Computed values

In experiments on unstrained ZrN (fcc, Fm-3m), the density is 7.32 g/cm³. When ZrN (zirconium nitride) (P6₃/mmc, hexagonal) (-1.6% biaxial strain in the (0001) plane) is calculated with DFT-PBEsol, the cell parameter a is 3.115 Å, the c is 5.487 Å, the calculated density is 7.581 g/cm³, the mean nearest-neighbour (NN) spacing is 2.262 Å, the min. Zr–1NN distance is 2.262 Å and the distance from zirconium to the furthest atom in its first coordination sphere is 2.262 Å.
When CdPbTe₂ (P4/mmm, tetragonal) (at 1.5 GPa) is calculated with DFT-r2SCAN, the cell parameter a is 4.427 Å, the c is 6.241 Å, the calculated density is 7.802 g/cm³, the mean nearest-neighbour (NN) spacing is 3.121 Å and the ⟨d⟩ from the Te site to its 6 NNs is 3.127 Å.
We ran DFT-PBE on TaCo4Al (P-3m1) (no spin) and found that its cell parameter a is 4.715 Å, its c is 7.603 Å, its calculated density is 10.07 g/cm³ and its mean nearest-neighbour (NN) spacing is 2.438 Å.
Experimentally, unstrained AlPO4 (I-4) has a = 4.85, c = 6.6 Å (diffraction). Experimentally, unstrained AlPO4 (berlinite, P3121) has a density of 2.616 g/cm³ (X-ray cell). When AlPO₄ (aluminum phosphate) (I-4, tetragonal) (-1% biaxial strain in the (001) plane) is calculated with DFT-r2SCAN, the cell parameter a is 4.947 Å, the c is 7.419 Å, the calculated density is 2.231 g/cm³, the mean nearest-neighbour (NN) spacing is 1.563 Å, the min. O–1NN distance is 1.527 Å and the distance from oxygen to the furthest atom in its first coordination sphere is 1.527 Å.
We ran DFT-PBEsol on BaPbSn2O6 (Amm2) (+0.5% biaxial strain in the (001) plane) and found that its cell parameter a is 8.240 Å, its cell length b is 5.827 Å, its c is 5.815 Å, its calculated density is 8.063 g/cm³, its mean nearest-neighbour (NN) spacing is 2.163 Å and its min. O–1NN distance is 2.041 Å.
We ran DFT-PBE on NiCo₃Fe₄ (P4/mmm, tetragonal) (+1.5% uniaxial strain along [110]) and found that its cell parameter a is 4.044 Å, its c is 5.645 Å, its calculated density is 8.258 g/cm³, its mean nearest-neighbour (NN) spacing is 2.463 Å, its min. Ni–1NN distance is 2.471 Å and its distance from nickel to the furthest atom in its first coordination sphere is 2.471 Å.
When ordered MnSe₀.₅Te₀.₅ (P-6m2, hexagonal) (+1.6% biaxial strain in the (0001) plane) is calculated with DFT-PBE, the cell parameter a is 3.983 Å, the c is 6.260 Å, the calculated density is 6.109 g/cm³, the mean nearest-neighbour (NN) spacing is 2.753 Å, the min. Mn–1NN distance is 2.724 Å and the distance from manganese to the furthest atom in its first coordination sphere is 2.919 Å.
When Sn₄AlCr₂Ti₄ (Immm, orthorhombic) is calculated with DFT-PBE, the cell parameter a is 5.656 Å, the cell length b is 8.877 Å and the c is 16.35 Å.
When ZnCdMg₄O₆ (P2/m, monoclinic) (at 4 GPa) is calculated with DFT-PBEsol, the cell parameter a is 5.243 Å, the cell length b is 3.019 Å, the c is 7.451 Å, the calculated density is 5.224 g/cm³, the mean nearest-neighbour (NN) spacing is 2.100 Å and the min. Zn–1NN distance is 2.166 Å.
When ordered PbHf₀.₅Zr₀.₅O₃ (P4mm, tetragonal) (-0.8% biaxial strain in the (110) plane) is calculated with DFT-r2SCAN, the cell parameter a is 5.826 Å, the c is 4.193 Å, the calculated density is 9.102 g/cm³, the mean nearest-neighbour (NN) spacing is 2.130 Å, the min. Hf–1NN distance is 1.978 Å and the distance from hafnium to the furthest atom in its first coordination sphere is 2.215 Å.
We ran DFT-PBE on Al₂GaN₃ (P3m1, trigonal) (-1% biaxial strain in the (0001) plane) and found that its cell parameter a is 3.126 Å, its c is 15.37 Å, its calculated density is 4.230 g/cm³, its mean nearest-neighbour (NN) spacing is 1.910 Å, its min. Ga–1NN distance is 1.929 Å and its distance from gallium to the furthest atom in its first coordination sphere is 1.984 Å.
We ran PBE+D3(BJ) on ordered W₀.₅Mo₀.₅S₀.₅Se₁.₅ (Pmn2₁, orthorhombic) (+0.5% biaxial strain in the (010) plane) and found that its cell parameter a is 3.261 Å, its cell length b is 12.60 Å, its c is 5.643 Å, its calculated density is 7.862 g/cm³, its mean nearest-neighbour (NN) spacing is 2.491 Å and its min. W–1NN distance is 2.528 Å.
In the lab, MnBi2Se4 (C2/m) shows a = 13.319, b = 4.07, c = 15.179 Å (powder, X-ray diffraction, on the paper's own axes). When MnBi2Se4 (C2/m) is calculated with DFT-PBEsol, the cell parameter a is 13.06 Å, the cell length b is 4.021 Å, the c is 15.04 Å, the calculated density is 7.349 g/cm³, the mean nearest-neighbour (NN) spacing is 2.684 Å and the lattice angle β of the conventional cell is 115.5 degrees.
We ran DFT-PBEsol on ordered Mo₀.₅W₀.₅N (P-6m2, hexagonal) (-1% biaxial strain in the (0001) plane) and found that its cell parameter a is 2.820 Å, its c is 11.49 Å, its calculated density is 12.91 g/cm³, its mean nearest-neighbour (NN) spacing is 2.151 Å, its min. W–1NN distance is 2.138 Å and its distance from tungsten to the furthest atom in its first coordination sphere is 2.178 Å.
When InSbS₃ (Cm, monoclinic) (at 0.5 GPa) is calculated with DFT-PBEsol, the cell parameter a is 11.51 Å, the cell length b is 3.824 Å, the c is 7.280 Å, the calculated density is 3.786 g/cm³, the mean nearest-neighbour (NN) spacing is 2.440 Å and the avg. 1NN shell distance (S site) is 2.495 Å.
When Ni3Sn2Bi2 (Cm) (+2% uniaxial strain along [100]) is calculated with DFT-PBE, the cell parameter a is 12.94 Å, the cell length b is 4.112 Å, the c is 5.444 Å, the calculated density is 9.797 g/cm³, the mean nearest-neighbour (NN) spacing is 2.651 Å and the min. Ni–1NN distance is 2.567 Å.
We ran DFT-PBEsol on ordered Zn₀.₅Hg₀.₅Te (P-4m2, tetragonal) (+1.5% biaxial strain in the (001) plane) and found that its cell parameter a is 4.509 Å, its c is 6.197 Å, its calculated density is 6.867 g/cm³, its mean nearest-neighbour (NN) spacing is 2.700 Å, its min. Zn–1NN distance is 2.661 Å and its distance from zinc to the furthest atom in its first coordination sphere is 2.661 Å.
When WGeSi (Amm2, orthorhombic) (-1% uniaxial strain along [010]) is calculated with DFT-r2SCAN, the cell parameter a is 9.268 Å, the cell length b is 4.579 Å, the c is 7.998 Å, the calculated density is 11.14 g/cm³, the mean nearest-neighbour (NN) spacing is 2.616 Å and the min. Ge–1NN distance is 2.609 Å.
When MoWC (I-4m2, tetragonal) (+1.6% uniaxial strain along [110]) is calculated with DFT-PBEsol, the cell parameter a is 4.295 Å, the c is 7.962 Å, the calculated density is 13.20 g/cm³, the mean nearest-neighbour (NN) spacing is 2.066 Å, the min. W–1NN distance is 2.050 Å and the distance from tungsten to the furthest atom in its first coordination sphere is 2.149 Å.
We ran PBE+D3(BJ) on ordered HfS₀.₅SeTe₀.₅ (P3m1, trigonal) (at 1 GPa) and found that its cell parameter a is 3.688 Å, its c is 12.16 Å, its calculated density is 7.820 g/cm³, its mean nearest-neighbour (NN) spacing is 2.651 Å, its min. Hf–1NN distance is 2.544 Å and its distance from hafnium to the furthest atom in its first coordination sphere is 2.867 Å.
When ordered Sn₀.₃₇₅Si₀.₁₂₅Ge₀.₅ (P3m1, trigonal) is calculated with DFT-r2SCAN, the cell parameter a is 4.225 Å, the c is 13.91 Å, the calculated density is 5.211 g/cm³ and the mean nearest-neighbour (NN) spacing is 2.548 Å.
When CoMoW₂ (Fm-3m, cubic) is calculated with DFT-PBEsol, the cell parameter a is 6.123 Å, the calculated density is 15.12 g/cm³, the mean nearest-neighbour (NN) spacing is 2.651 Å, the min. Mo–1NN distance is 2.651 Å and the distance from molybdenum to the furthest atom in its first coordination sphere is 2.651 Å.
Experimentally, Ag2LiGe (Fm-3m) has a = 6.326 Å (diffraction). When Ag₂LiGe (Fm-3m, cubic) is calculated with DFT-PBE, the cell parameter a is 6.435 Å, the calculated density is 7.361 g/cm³ and the mean nearest-neighbour (NN) spacing is 2.786 Å.
We ran DFT-r2SCAN on PtIrSi₂ (Pmn2₁, orthorhombic) (+0.5% uniaxial strain along [100]) and found that its cell parameter a is 3.563 Å, its cell length b is 5.442 Å, its c is 6.035 Å, its calculated density is 12.58 g/cm³, its mean nearest-neighbour (NN) spacing is 2.400 Å and its min. Pt–1NN distance is 2.399 Å.
When ordered In₀.₅Ga₀.₅Sb (P3m1, trigonal) is calculated with DFT-PBEsol, the cell parameter a is 4.442 Å, the c is 7.340 Å, the calculated density is 5.667 g/cm³ and the mean nearest-neighbour (NN) spacing is 2.694 Å.
We ran DFT-PBE on NiPtGeSi (Pmc2₁, orthorhombic) and found that its cell parameter a is 3.548 Å, its cell length b is 6.000 Å, its c is 5.482 Å, its calculated density is 10.09 g/cm³ and its mean nearest-neighbour (NN) spacing is 2.364 Å.
We ran DFT-PBE on ordered Ga₀.₅Al₀.₅As₀.₅Sb₀.₅ (P3m1, trigonal) (+1% uniaxial strain along [1-100]) and found that its cell parameter a is 4.257 Å, its c is 20.70 Å, its calculated density is 4.531 g/cm³, its mean nearest-neighbour (NN) spacing is 2.558 Å, its min. Al–1NN distance is 2.491 Å and its distance from aluminum to the furthest atom in its first coordination sphere is 2.691 Å.
When ordered Nb₀.₅Ta₀.₅Ag (Imm2, orthorhombic) (at 3 GPa) is calculated with DFT-PBEsol, the cell parameter a is 2.821 Å, the cell length b is 5.019 Å, the c is 9.653 Å, the calculated density is 11.90 g/cm³, the mean nearest-neighbour (NN) spacing is 2.747 Å and the ⟨d⟩ from the Nb site to its 10 NNs is 2.839 Å.
When TiPtMgO₄ (Imma, orthorhombic) (+2% uniaxial strain along [001]) is calculated with DFT-PBEsol, the cell parameter a is 5.681 Å, the cell length b is 5.853 Å, the c is 10.04 Å, the calculated density is 6.587 g/cm³, the mean nearest-neighbour (NN) spacing is 1.989 Å and the min. Mg–1NN distance is 2.004 Å.
We ran DFT-PBE on ordered In₀.₂₅Ga₀.₇₅As₀.₅Sb₀.₅ (P3m1, trigonal) (+0.8% biaxial strain in the (0001) plane) and found that its cell parameter a is 4.325 Å, its c is 14.19 Å, its calculated density is 5.180 g/cm³, its mean nearest-neighbour (NN) spacing is 2.608 Å, its min. Ga–1NN distance is 2.513 Å and its distance from gallium to the furthest atom in its first coordination sphere is 2.705 Å.
We ran PBE+U on Cr₄NdLa₃O₁₂ (Pm, monoclinic) and found that its cell parameter a is 5.541 Å, its cell length b is 7.860 Å, its c is 5.604 Å and its lattice angle β of the conventional cell is 90.00 degrees.
When Mo₂W₃Ta (Cm, monoclinic) (-1% uniaxial strain along [010]) is calculated with DFT-r2SCAN, the cell parameter a is 9.578 Å, the cell length b is 4.468 Å, the c is 5.525 Å, the calculated density is 15.89 g/cm³, the mean nearest-neighbour (NN) spacing is 2.737 Å and the min. Mo–1NN distance is 2.739 Å.